## In5AlP6 [Pm]
GGA-PBE results
m$_h$* (harmonic average over directions): 0.154 m_e

## ZrNCl [R$\bar{3}$m], 2D sheet, 2 monolayers
rev-vdW-DF2 results
m$_h$* (harmonic average over directions): 1.533 m_e

## Li2CdPd [Fm-3m], Ga substituting for Pd, 1 in 8
r²SCAN results
a-axis lattice constant: 6.229 angstrom
relative variation of the volume per atom: 1.214 %

## TiSTe, neutral Ti-on-Te antisite defect in a sheet, +1% in-plane biaxial strain, 36-atom supercell, referenced to the pure elements
GGA-PBE results
formation energy: 2.58 eV

## rock-salt InN, C on the N site, site fraction 1/16
GGA-PBEsol results
a-axis lattice constant: 4.649 angstrom
doped-site bond distance d$_{avg}$, averaged over the 6 nearest neighbours: 2.320 angstrom
relative variation of the volume per atom: 0.577 %

## In$_2$AlP$_3$ [P3m1], neutral P vacancy (next to 3 Al and 1 In), supercell size: 24 atoms
GGA-PBEsol results
remark: doubtful: the moment doesn't fit the electron count, so bands are partly filled on this k-mesh
calculated HOMO-LUMO energy gap ΔE$_{HL}$: 0.000 eV

## (11$\bar{2}$0)-oriented PdCoO$_2$ delafossite surface, thickness t = 5.6 Å
LDA results
electron work function: 5.07 eV
measured: PdCoO2 (R-3m): work function 7.8 eV (single crystal, (0001) face, scanning tunnelling microscopy)

## HfZrO4 [I-4m2], Y substituting for Zr, 20% Y
r²SCAN results
total magnetic moment per cell: 1 Bohr magnetons
maximum spin magnetic moment on a single atom: 0.145 Bohr magnetons

## delafossite CuInO2 [R-3m], (10-10) surface, 3.8 Å film
GGA-PBEsol results
average distance from each atom to its closest neighbor: 1.896 angstrom
slab thickness d between the centres of the outermost atoms: 3.592 angstrom
separation of the closest pair of atoms: 1.792 angstrom

## cubic ZrOS, N on the O site, 12.5% N substitution
BLYP results
total magnetic moment per cell: 0.938 Bohr magnetons
maximum spin magnetic moment on a single atom: 0.281 Bohr magnetons

## (11$\bar{2}$0)-oriented MnNiAl surface [P6$_3$/mmc], thickness t = 4.1 Å
GGA-PBE results
total magnetic moment per atom: 1.23 μ_B/atom

## B2 RuAl [Pm-3m], neutral Ru vacancy, 32-atom cell, Al-rich
GGA-PBEsol results
formation energy: 0.43 eV

## MoPt2-type VPt$_2$ [Immm]
r²SCAN results
remark: doubtful: it includes the strain energy of another functional's geometry
formation energy per atom: -0.60 eV/atom
measured: formation enthalpy -111.6 kJ/mol (direct synthesis calorimetry at 1473 K)

## NaScSe2O6 [Pnma], Hf substituting for Sc, 1 in 4
HSE06 results
calculated maximum bandgap in the neighbourhood of the Fermi energy: 3.389 eV
calculated HOMO-LUMO energy gap ΔE$_{HL}$: 1.215 eV
total magnetic moment per cell: 1 Bohr magnetons
maximum spin magnetic moment on a single atom: 0.284 Bohr magnetons
measured: undoped NaScSe2O6 (Pnma): optical gap 5.5 eV (298 K, UV-vis diffuse reflectance)

## NiZnAl$_4$ [I422], Cu on the Ni site, site fraction 1/4
GGA-PBEsol results
density of states within about 0.4 eV of the Fermi energy: 0.354 states/eV per atom

## (11$\bar{2}$0)-oriented AlB$_3$P$_2$As$_2$ surface [R3m], thickness t = 8.5 Å
GGA-PBEsol results
remark: doubtful: it includes the strain energy of another functional's geometry
γ$_{surf}$: 1.11 J m⁻²

## (11$\bar{2}$0)-oriented 211 MAX phase Nb$_2$AlC surface, thickness t = 4.7 Å
GGA-PBE results
electron work function: 3.69 eV

## Th$_4$Al$_7$Zn [Cmm2], dopants on nearby sites
r²SCAN results
density of states within about 0.4 eV of the Fermi energy: 0.770 states/eV per atom
pair interaction energy E$_{int}$ (negative values indicate attraction): -0.002 eV

## ZnF$_2$, (001)-cut slab, thickness ≈ 8 Å
LDA results
electron affinity χ: 4.49 eV

## CoNiGeSi [Pmm2]
LDA results
calculated E$_{gap}$: 0.00 eV

## (110)-oriented InSb surface, thickness t = 11.4 Å
PBE+D2 results
remark: doubtful: it includes the strain energy of another functional's geometry
γ$_{surf}$: 0.52 J m⁻²

## AlN
LDA results
a-axis lattice constant: 3.095 angstrom
lattice parameter c: 4.953 angstrom
density ρ: 3.313 g/cc
average distance from each atom to its closest neighbor: 1.880 angstrom
separation of the closest pair of atoms: 1.880 angstrom
measured: a = 3.11, c = 4.97 Å (wurtzite), density 3.26 g/cm³ (2H)

## RuNi [P4/mmm], (101) surface, 8.5 Å film
GGA-PBEsol results
density of states within about 0.2 eV of the Fermi energy: 1.524 states/eV per atom

## (11$\bar{2}$0)-oriented NbAlMo surface [P3m1], thickness t = 9.0 Å
revPBE results
electron work function: 4.01 eV